When Zr₃TeSe (space group I4mm) is calculated with r²SCAN, the volume is 24.1 Å³/atom.
We ran r2SCAN+rVV10 on K₃Pd₄Bi₄ (space group Pm) and found that its volume is 29.3 Å³/atom.
When RbBrF (space group I4/mmm) is calculated with r2SCAN+rVV10, the density is 3.95 g/cm³, the energy above competing phases is -22 meV/atom and the cohesive energy is 3.05 eV/atom.
We ran r²SCAN on RbAuF₆ (space group R3̄) and found that its density is 5.16 g/cm³ and its energy above competing phases is -175 meV/atom.
When KBiS₂ (space group P4₁22) is calculated with r2SCAN+rVV10, the calculated least direct gap is 1.66 eV. When KBiS2 (alloy, Fm-3m) is measured, the band gap is 1.23 eV (diffuse reflectance).
When rutile TaO₂ (space group P4₂/mnm) is calculated with r2SCAN+rVV10, from the optical spectrum, the plasma energy of the free electrons is 5.00 eV.
We ran r²SCAN on CdTh(PO₄)₂ (space group P1̄) and found that its volume is 11.8 Å³/atom.
We ran r²SCAN on Cu2S (space group Fm-3m) and found that its net moment is 0.00 μB/atom.
We ran GW (G0W0 from r2SCAN) on Na₂O₂ (space group P6̄2m) and found that its calculated band gap is 5.90 eV.
We ran HSE06 on AcSeI (space group P4/nmm) and found that its calculated least direct gap is 3.14 eV.
When Cu2MgSiS4 (space group Pmn21) is calculated with r²SCAN, the highest vibration at Γ, without the longitudinal shift is 516 cm⁻¹, the strongest Raman line between 120 and 400 cm⁻¹ is 387 cm⁻¹, the scattering efficiency of the strongest Raman line between 120 and 400 cm⁻¹ is 1105.7 10⁻⁹ per cm and steradian, the scattering efficiency of all the Raman lines between 120 and 400 cm⁻¹, longitudinal ones aside is 3123.3 10⁻⁹ per cm and steradian and the share of the strongest Raman line between 120 and 400 cm⁻¹ in the spectrum's area is 34 %.
When Cs₂Ni₃Se₄ (space group Fmmm) is calculated with r2SCAN, of the electrons alone, at long wavelengths, the birefringence is 0.672 and the refractive index is 2.652.
We ran r²SCAN on TmScO3 (space group Pnma) (remark: 4f levels left out) and found that its calculated band gap is 5.17 eV.
When Li₃(CN₂)(N₃) (space group Cmme) is calculated with r²SCAN, the volume is 12.8 Å³/atom.
When spinel Lu₂CdSe₄ is calculated with r2SCAN+rVV10, the density is 6.80 g/cm³, the energy above competing phases is -5 meV/atom and the cohesive energy is 4.75 eV/atom. Experiment gives Lu2CdSe4 (Fd-3m) a density of 6.76 g/cm³ (spinel, X-ray density).
We ran r²SCAN on Rb3As (space group P63/mmc) and found that its energy of formation is -0.40 eV/atom.
We ran r2SCAN with independent particles and HSE06's gap, at 589 nm on Ba₂MgMoN₄ (space group P3₁21) and found that its birefringence at 589 nm, if that lies below the direct gap is 0.048 and its refractive index at 589 nm, if that lies below the direct gap is 2.45.
When La₂Zn₂I (space group R3̄m) is calculated with r²SCAN, the volume is 28.9 Å³/atom.
We ran r2SCAN+rVV10 on RhTeI (space group C2/m) and found that its mean electron mass is 0.39 m_e.
We ran a switching path (energies and Berry phases in r2SCAN+rVV10) on Na₃NbSe₄ (space group C2) and found that its ideal switching field is 35.3 MV/cm.
We ran HSE06 on PbHfO₃ (space group I4cm) and found that its energy of formation is -2.56 eV/atom.
When CaNiAu₂ (space group Cmcm) is calculated with r2SCAN, for the best-conducting or the mean polarisation (remark: above a zero of ε1 at 4.18 eV that is too damped to count), the energy of the lowest plasmon for the best-conducting or the mean polarisation is 8.92 eV.
When MgIrBi (space group F4̄3m) is calculated with r2SCAN, for the best-conducting or the mean polarisation (remark: above a zero of ε1 at 3.25 eV that is too damped to count), the energy of the lowest plasmon for the best-conducting or the mean polarisation is 14.37 eV.
We ran r2SCAN+rVV10 on NaZrHO₂ (space group P4mm) and found that its energy of formation is -2.22 eV/atom.
We ran r2SCAN+rVV10 on In3GaSb2Se4 (space group R3m) and found that its volume is 29.8 Å³/atom.
We ran r²SCAN on Sn₆As₂P₃S (space group Cmmm) and found that its density is 6.03 g/cm³, its energy above competing phases is 61 meV/atom and its states at Fermi level is 0.36 per eV per atom.
We ran HSE06 on Ba3CaMoO7 (space group P2/m) and found that its calculated least direct gap is 2.98 eV.
When KCu2Te2 (space group I4/mmm) is calculated with r²SCAN, the phonon-limited resistivity at 300 K along the best direction in r2SCAN is 25.16 μΩ cm, the ratio of the highest to the lowest resistivity by direction in r2SCAN is 17.26, the phonon-limited resistivity at 77 K by Ziman's formula in r2SCAN is 7.93 μΩ cm, the rise of the phonon-limited resistivity with temperature at 300 K in r2SCAN is 0.343 % per K, the Drude lifetime of the electrons at 300 K in r2SCAN is 13.5 fs and the plasma energy in r2SCAN is 3.14 eV.
We ran Boltzmann equation in PET-MAD, on a structure that the potential relaxed and DFT didn't on Ba₄HgZnAs₄ (space group I222) (temperature: 300) and found that its mean lattice thermal conductivity at 300 K by the Boltzmann equation in a learned potential is 0.55 W/(m K), its lattice thermal conductivity in its best direction at 300 K by the Boltzmann equation in a learned potential is 0.59 W/(m K), its lattice thermal conductivity in its worst direction at 300 K by the Boltzmann equation in a learned potential is 0.52 W/(m K), its ratio of the best direction's lattice thermal conductivity to the worst's at 300 K by the Boltzmann equation in a learned potential is 1.13, its mean lattice thermal conductivity with one isotope of each element at 300 K by the Boltzmann equation in a learned potential is 0.55 W/(m K) and its mean width of the phonons, as a share of their frequency, at 300 K by the Boltzmann equation in a learned potential is 4.6 %.
When KZnPS₄ (space group I222) is calculated with r2SCAN+rVV10, the volume is 24.8 Å³/atom.
When zinc-blende NaCl is calculated with r²SCAN, the net moment is 0.00 μB/atom.
We ran phonons alone in r2SCAN, at 300 K on IrSn₂ (space group Fm3̄m) and found that its mean free path of electrons at 300 K in r2SCAN is 8.5 nm.